Computed values

When bulk ZrSe2 (P-3m1) is measured, the smallest direct gap is 1.61 eV. HSE06+D3 predicts that a sheet of ZrSe2 (P63mc) (2 layers) has a theoretical E_g (direct) of 1.855 eV and a directionally averaged hole effective mass (harmonic mean) of 0.197 m_0.
revTPSS gives CsMgInAs2 (C2/m) a theoretical E_g (direct) of 0.883 eV.